Task: estimate the r2SCAN+D3(BJ) result for phosphorus pentafluoride (PF5) (space group P4/n).
Answer: electron effective mass 0.89 m_e

Task: estimate the r2SCAN+SOC result for ULa6O12 (space group R-3) (+1.5% biaxial strain parallel to (0001), zero out-of-plane strain).
Answer: calculated band gap 2.10 eV

Task: estimate the mBEEF result for CdPbF4 (space group P4/mmm) (at 20 GPa).
Answer: volume 13.2 Å³/atom

Q: What does r²SCAN give for InZr6Hf (space group Amm2) (-1.6% [001] uniaxial strain)?
A: The calculated band gap is 0.00 eV.

Task: estimate the r²SCAN result for Sc4Sb2PSe (space group P4/mmm).
Answer: elastic constant C33 184.4 GPa, elastic constant C44 38.94 GPa, Poisson's ratio (Hill average) 0.238, longitudinal speed of sound in a polycrystal 5.522 km/s, transverse speed of sound in a polycrystal 3.238 km/s and elastic Debye temperature 378.0 K

Task: estimate the HSE06+BSE result for M'-lutetium tantalate (remark: doubtful).
Answer: binding energy of the lowest direct exciton 1.081 eV, energy of the lowest bright exciton 5.205 eV and refractive index at 589 nm with excitons 2.196

Task: estimate the LDA result for Zn4N (space group Pm-3m).
Answer: density of states within about 0.2 eV of the Fermi level 0.310 states/eV per atom

Q: What does GGA-PBEsol give for hexagonal gadolinium oxide (+0.8% isotropic strain within the (11-20) plane)?
A: The calculated band gap is 2.98 eV.
As measured, unstrained Gd2O3 (Ia-3) has a band gap of 5.3 eV (approximate).

Task: estimate the GLLB-SC result for ZrMo2S8 (space group P-3m1).
Answer: hole mass (harmonic mean over directions) 0.756 m_e

Task: estimate the HSE12s result for MoOs3 (space group Pmmn) (+0.75% biaxial strain in the (100) plane).
Answer: calculated band gap 0.00 eV

Task: estimate the LDA result for FeLaC2 (space group Cc) (remark: doubtful).
Answer: volume 12.8 Å³/atom

Q: What does GGA-PBEsol give for GaNi4Pt4 (space group I4/mmm)?
A: The magnetic moment is 0.14 μB/atom.

Task: estimate the GGA-PBEsol result for HfGeSi2O8 (space group P3) (-0.8% isotropic strain within the (0001) plane).
Answer: volume 18.5 Å³/atom

Task: estimate the HSE result for open-framework silicon (Si24) (+0.8% [001] uniaxial strain).
Answer: volume 21.7 Å³/atom
Experimentally, unstrained Si (Fd-3m) has a volume of 20.02 Å³/atom (diffraction).

Task: estimate the PET-OMat-S (machine-learned potential) result for NbCo2 (space group P63/mmc) (+0.8% biaxial strain in the (0001) plane).
Answer: volume 12.8 Å³/atom
In experiments on unstrained NbCo2 (Fd-3m), the volume is 12.95 Å³/atom (diffraction).

Q: What does HSE06+D3(BJ) give for C2H6N10S2 (space group P-1)?
A: The calculated band gap is 3.45 eV.